Computed values

Crystal & Symmetry & Case & experimental value & Functional & Remark & Result \\
\hline
Ba3FeSn2O9 & P-3m1 & - & - & r2SCAN+rVV10 & - & theoretical electronic band gap 0.00 eV \\
triclinic Cu$_5$Si$_2$S$_7$ & P1 & - & - & rMS-RPBEl & - & average DOS within approximately ±0.4 eV of the Fermi level 0.437 states/eV per atom \\
tetragonal Sn$_2$SiGe$_3$(100) & I-4m2 & 8.4 Å slab, dangling bonds saturated with H & - & MGGAC & - & IP 4.89 eV \\
La4SnSe3 & I4/mmm & - & - & r2SCAN+SOC & doubtful: it includes the strain energy of another functional's geometry & E$_f$ -1.95 eV/atom \\
cubic NbIr$_3$ & Pm-3m & substitutional Ti on the Ir site (TiIr), 1/24 substitution & - & HISS & - & average DOS within approximately ±0.4 eV of the Fermi level 0.255 states/eV per atom \\
triclinic GeCr$_2$VSe$_2$S$_4$ & P1 & - & - & DFT-HSE06 & - & theoretical electronic band gap 0.00 eV \\
trigonal SrCoAsO$_6$ & P312 & - & - & DFT-PBEsol & - & isotropic shear modulus μ (Hill approximation) 52.22 GPa; E$_{VRH}$ 136.2 GPa; elastic constant C$_{11}$ 242.2 GPa; elastic constant C$_{12}$ 109.4 GPa; elastic constant C$_{13}$ 63.85 GPa; elastic constant C$_{33}$ 141.0 GPa \\
MgY2HfO6 & R3 & neutral Y vacancy (site 2 of 2), 40-atom cell & - & r2SCAN-L & - & cell spin magnetic moment 3 Bohr magnetons; largest local magnetic moment (spin contribution) 0.547 Bohr magnetons \\
tetragonal Ti$_5$Co$_3$Al$_2$ & P4/mmm & - & - & DFT-r2SCAN & doubtful: two programs disagree under PBEsol & magnetization M 0.46 Bohr magnetons per atom \\
tetragonal La$_3$CoBi(100) & I4/mcm & 7.4 Å thick film & - & DFT-r2SCAN & - & average nearest-neighbor distance 2.697 angstrom; slab thickness between the outermost nuclei 6.334 angstrom; minimum distance between any two atoms 2.239 angstrom \\
monoclinic AgAlSe$_2$O$_8$ & C2/m & - & - & HSE06+BSE & - & E$_b$ (lowest direct exciton) 1.158 eV; n at 589 nm including e–h interaction 1.792 \\
monoclinic Sr$_2$PdZn$_5$ & P2$_1$/m & substitutional Ga on the Zn site (GaZn) (3-fold site), 1/20 substitution & - & DFT-PBEsol & - & energy of substitution -0.40 eV \\
monoclinic In$_2$GaAlN$_2$P$_2$ & Pm & - & - & TM & doubtful: it includes the strain energy of another functional's geometry & E$_f$ -0.19 eV/atom \\
tetragonal AgCu$_2$I$_4$ & I-4 & neutral Ag-site vacancy (VAg), simulation box of 35 atoms & - & vdW-DF2 & - & average DOS within approximately ±0.4 eV of the Fermi level 0.859 states/eV per atom \\
orthorhombic Al$_2$NAs & Pmn2$_1$ & - & - & DFT-r2SCAN & - & atomic volume 15.4 Å3/atom \\
CoNi3 & Imm2 & (100) surface, 3.7 Å film & - & DFT-r2SCAN & - & magnetization M 1.17 Bohr magnetons per atom \\
Ba3AlO5 & I4/mcm & Pb substituting for Al, 1 in 8 & - & DFT-PBEsol & - & average DOS within approximately ±0.4 eV of the Fermi level 0.774 states/eV per atom \\
rhombohedral Ba$_4$N$_2$HI & R-3m & substitutional S on the I site (SI), 1/4 substitution & - & DFT-PBEsol & - & cell spin magnetic moment 0.932 Bohr magnetons; largest local magnetic moment (spin contribution) 0.159 Bohr magnetons \\
wurtzite InN & P63mc & Ag substituting for In, 1 in 18 & - & DFT-r2SCAN & - & cell spin magnetic moment 2.074 Bohr magnetons; largest local magnetic moment (spin contribution) 0.379 Bohr magnetons \\
trigonal AuAgCuIn & P3m1 & - & - & BEEF-vdW & - & average DOS within approximately ±0.4 eV of the Fermi level 0.277 states/eV per atom \\
trigonal La$_2$Pd$_6$Al(10-10) & P-3m1 & 14.9 Å thick film & - & DFT-r2SCAN & - & average nearest-neighbor distance 2.580 angstrom; slab thickness between the outermost nuclei 13.24 angstrom; minimum distance between any two atoms 2.431 angstrom \\
Y2PtN2 & I4/mmm & - & - & DFT-r2SCAN & - & average DOS within approximately ±0.4 eV of the Fermi level 0.114 states/eV per atom \\
tetragonal Mg$_2$Cd$_2$S$_3$Se & P4/mmm & - & - & AM05 & - & elastic constant C$_{33}$ 144.7 GPa; elastic constant C$_{44}$ 38.42 GPa; polycrystalline Poisson's ratio ν (Hill average) 0.256; polycrystalline longitudinal sound velocity 5.309 km s⁻¹; polycrystalline shear wave velocity 3.041 km s⁻¹; elastic-constant Debye temperature T$_D$ 371.7 K \\
rhombohedral Cs$_5$CuAs$_2$(10-10) & R-3m & 5.3 Å thick film & - & DFT-PBEsol & - & IP 0.40 eV \\
tetragonal Sn$_3$Si$_5$ & P-4m2 & - & - & DFT-HSE06 & - & theoretical widest band gap in the vicinity of the Fermi level 0.680 eV; theoretical occupied-unoccupied gap 0.680 eV \\
PbTe3 & P4/nmm & P substituting for Te (next to 6 Te), 1 in 24 & - & DFT-r2SCAN & doubtful: the k-mesh, or the interpolation on it, may be too coarse & length of lattice vector a 4.574 angstrom; lattice parameter c 12.79 angstrom; average bond length at the dopant site (6 nearest neighbors) 3.017 angstrom \\
MnCo2Al & Fm-3m & Pb substituting for Mn, 1 in 8 & - & BEEF-vdW & - & average DOS within approximately ±0.4 eV of the Fermi level 0.716 states/eV per atom; spin polarization near the Fermi level 43.66 %; cell spin magnetic moment 29.39 Bohr magnetons; largest local magnetic moment (spin contribution) 2.877 Bohr magnetons \\
trigonal BaCaZn$_2$Sn$_2$(11-20) & P-3m1 & 7.0 Å thick film & - & optPBE-vdW & - & E$_{vac}$ − E$_F$ 3.89 eV \\
AlB2P2As & C2 & - & - & B1WC & - & theoretical widest band gap in the vicinity of the Fermi level 1.368 eV; theoretical occupied-unoccupied gap 1.368 eV \\
tetragonal AuGa$_5$Te$_8$ & P-42m & - & - & SG4 & - & elastic constant C$_{13}$ 24.65 GPa; elastic constant C$_{33}$ 47.89 GPa; elastic constant C$_{44}$ 20.65 GPa; polycrystalline Poisson's ratio ν (Hill average) 0.280 \\
tetragonal Ba$_2$Ag$_2$CoO$_2$Se$_2$ & I4/mmm & - & ordered moment = 3.97 μB (for Co, 5 K, powder neutron diffraction) & DFT-r2SCAN & doubtful: it relaxed to a cell whose proportions differ from the given one's by over 8% & average DOS within approximately ±0.2 eV of the Fermi level 0.053 states/eV per atom; spin polarization near the Fermi level -24.39 %; largest local magnetic moment (spin contribution) 2.536 Bohr magnetons \\
orthorhombic ZnSnO$_3$ & Pnc2 & - & ZnSnO3 (phase not stated): band gap = 3.5 eV (1e+20 carriers per cm³) & DFT-HSE06 & - & theoretical electronic band gap 2.75 eV \\